1. SrGaAlS$_4$(100) surface in P4/nbm, tetragonal, film thickness 11.0 Å: TM ionization energy 6.45 eV
2. ScZr$_3$Cu$_4$(110) surface in P4/mmm, tetragonal, film thickness 9.1 Å: HSE06 theoretical E$_g$ 0.00 eV
3. Cu3ZnAl2 in Imma, neutral Zn-on-Cu antisite (14-fold site), 24-atom cell, from the pure elements: SevenNet-l3i5 (machine-learned potential) (remark: doubtful: it relaxed to a cell whose proportions differ from the given one's by over 8%) formation energy 0.25 eV
4. Ti$_5$Co$_6$Ni(001) surface in Immm, orthorhombic, film thickness 17.8 Å: vdW-DF3-opt1 density of states within about 0.2 eV of the Fermi energy 0.831 states/eV per atom
5. CdS in Cmc2$_1$, orthorhombic: BLYP hole effective mass m$_h$* harmonically averaged over directions 0.333 m_0; vs lab value: CdS (wurtzite, P63mc): hole mass = 0.8 m_e
6. CrRu3 in P63/mmc: LDA density of states within about 0.4 eV of the Fermi energy 1.042 states/eV per atom
7. TlCuSe in P4/nmm, neutral Se vacancy, 24-atom cell: B3LYP theoretical max. energy gap near E$_F$ 1.021 eV, theoretical energy gap between occupied and unoccupied states 1.021 eV; vs lab value: TlCuSe (P4/nmm): band gap = 0.56 eV (polycrystal, doped, Arrhenius fit of Hall carrier density)
8. CaLaAl$_2$Si$_2$ in P$\bar{3}$m1, trigonal, neutral calcium interstitial (Ca$_{\mathrm{i}}$), relative to the pure elements, supercell of 24 atoms: vdW-DF-cx (remark: doubtful: it includes the strain energy of another functional's geometry) formation energy 1.76 eV
9. CrMnIrSi in F$\bar{4}$3m, cubic: PBEsol (remark: doubtful) magnetization M 0.50 Bohr magnetons per atom
10. Sr$_2$NiCu in P6$_3$/mmc, hexagonal: vdW-DF3-opt2 theoretical E$_g$ 0.00 eV
11. Ge$_2$Sb$_4$STe$_7$ in Pm, monoclinic, freestanding sheet, 1L: rVV10 theoretical minimum direct energy gap 0.646 eV
12. MnCu$_2$Al Heusler alloy, silicon-on-aluminum substitution (Si$_{\mathrm{Al}}$), 12.5% Si doping: r2SCAN+rVV10 density of states within about 0.4 eV of the Fermi energy 0.304 states/eV per atom, DOS spin polarization near E$_F$ -9.95 %, net spin magnetic moment per cell 30.09 μB, largest local spin magnetic moment μ$_{spin}$ 3.830 μB
13. BaSrAg$_2$P$_2$ in P$\bar{3}$m1, trigonal, neutral missing strontium atom (V$_{\mathrm{Sr}}$), 24-atom supercell: LAK theoretical max. energy gap near E$_F$ 0.634 eV, theoretical energy gap between occupied and unoccupied states 0.000 eV
14. LaAu(001) surface in Pnma, orthorhombic, film thickness 11.8 Å: PET-MAD-S 1.6 (machine-learned potential) γ$_{surf}$ 1.06 J/m²
15. TaFeGe in P$\bar{6}$2m, hexagonal: PBEsol+DMFT largest long-lived d-shell local moment in the paramagnetic state 0.614 μB, largest unscreened (instantaneous) d-shell local moment 1.850 μB, quasiparticle mass enhancement 1/Z 1.611
16. GeSi$_3$C in Cm, monoclinic, neutral missing carbon atom (V$_{\mathrm{C}}$) (next to 1 Ge and 3 Si), 40-atom supercell: LDA density of states within about 0.4 eV of the Fermi energy 0.157 states/eV per atom
17. Pb$_3$S$_2$Te(010) surface in C2/c, monoclinic, film thickness 13.0 Å: r2SCAN ionization energy 4.86 eV
18. SrPdP in Amm2: r2SCAN Debye temperature from elastic wave velocities 304.4 K
19. scheelite YNbO$_4$: HSE06 theoretical E$_g$ 5.58 eV; vs lab value: YNbO4 (monoclinic fergusonite, C2/c): band gap = 4.56 eV (powder, 300 K, diffuse reflectance)
20. ReIn<sub>6</sub>Se<sub>7</sub> in #1, far pair: r2SCAN+rVV10 (remark: doubtful: the cell, or its vacuum, may be too small for this result) pair interaction energy E$_{int}$ (negative values indicate attraction) -0.136 eV
21. Y4Ru3Rh in P4/mmm: rev-vdW-DF2 density of states within about 0.4 eV of the Fermi energy 0.730 states/eV per atom
22. Sn2S3, P substituting for S (2-fold site) in a sheet, 1 in 18: PBEsol (remark: doubtful) work function φ 5.09 eV
23. Ga8Te4SeS3 in Pm, Br substituting for Te (site 4 of 4), 1 in 8: PBEsol+D3(BJ) theoretical energy gap between occupied and unoccupied states 0.000 eV
24. Hf$_2$ZrIrAu$_2$Al$_3$(010) surface in Amm2, orthorhombic, film thickness 17.5 Å: WC work function φ 3.71 eV